Al1 Ta5 W4 (space group P4/mmm) by LDA => E_f -0.13 eV per atom
Ag1 Li2 S3 Se1 Ta1 (space group Cm), Cm order with 100% unlike pairs by PBE0 => calculated bandgap energy 3.86 eV
Co2 Nb1 Pt1 (space group P4/mmm), on the lattice of VCo2Pt by PBEsol => DOS near E_F (about ±0.2 eV) 0.608 states/eV per atom, average v_F 3.025 10⁵ m/s, spin polarization near the Fermi level -11.06 %, Hill-averaged shear modulus G_H 191.4 GPa, Young's modulus E in the Hill approximation 492.7 GPa, elastic constant C11 594.2 GPa
C3H12AlN (space group R3m) by rVV10 (remark: doubtful) => m_e* 1.76 m₀
Al5 Ir1 Ti2 (space group C2/m) by r2SCAN+D3(BJ)-ATM => E_f -0.46 eV per atom
2H-NbTe2 by PBEsol+DMFT => calculated bandgap energy 0.00 eV; vs lab value: NbTe2 (phase not stated): band gap 0 eV (metallic, no gap)
C4 O1 Ti5 (space group R-3m) by HSE06 => average volume per atom 9.9 Å³/atom
ordered Zr0.25Ti0.75Te2 (space group R-3m) by HSE06+D3(BJ) => Hill-averaged shear modulus G_H 21.10 GPa, Young's modulus E in the Hill approximation 53.09 GPa, elastic constant C11 82.52 GPa, elastic constant C12 18.91 GPa, elastic constant C13 16.96 GPa, elastic constant C33 61.56 GPa
TaAuGa2 (space group P4/mmm) by r2SCAN => E_f -0.16 eV per atom
ordered SiS1.5Se0.5 (space group P1), Cm order by LDA => calculated bandgap energy 2.44 eV
orthorhombic AgCNS, +1% uniaxial strain along [001] by r2SCAN => harmonic mean of the directional hole effective masses 0.967 m₀, strain energy per atom 0.057 meV per atom, tension-positive uniaxial stress 0.111 GPa
F6 W1 Y1 (space group Fm-3m) by mBEEF => calculated bandgap energy 0.00 eV
C30H36Br2N2O4 (space group P-1) by rVV10 => average volume per atom 9.2 Å³/atom; vs lab value: volume 9.52 Å³/atom (153 K, diffraction)
ordered Mg3Sn0.5Si0.5O (space group P4/mmm) by SevenNet-l3i5 (machine-learned potential) => average volume per atom 15.6 Å³/atom
PdNiCuSn (space group Pmmm), +2.4% shear strain between [001] and [010] by HSE06 => DOS near E_F (about ±0.2 eV) 0.313 states/eV per atom, average v_F 7.867 10⁵ m/s, strain energy per atom 1.899 meV per atom, τ 1.751 GPa
Cu6Hf2TaAs6 (space group P-31m) by r2SCAN => average volume per atom 16.7 Å³/atom
B2PAs (space group P3m1), -1.2% biaxial strain in the (0001) plane by GW (G0W0@PBE) => calculated min. direct gap 3.332 eV
4H-GeC (space group P63mc), -4.5% uniaxial strain along [0001], other dimensions held by GW (G0W0@PBEsol) => calculated bandgap energy 2.46 eV
Ca1 H1 Hg1 P1 (space group P6_3mc) by LDA => m_e* 0.43 m₀
NbAg2 (space group Immm) by HSE06 => calculated bandgap energy 0.00 eV
ordered Sr2.5Ca0.5Al2 (space group P4/mmm) by PET-OMat-S (machine-learned potential) => average volume per atom 34.3 Å³/atom
Ag3 Sr1 (space group Pnma) by HSE06 => average volume per atom 24.4 Å³/atom
F7 K3 Mg2 (space group I4/mmm), -3% biaxial strain in the (001) plane by r2SCAN0 => calculated min. direct gap 10.73 eV
Hf1 Mo3 Se2 Te6 (space group P3m1) by LAK => DOS near E_F (about ±0.4 eV) 0.205 states/eV per atom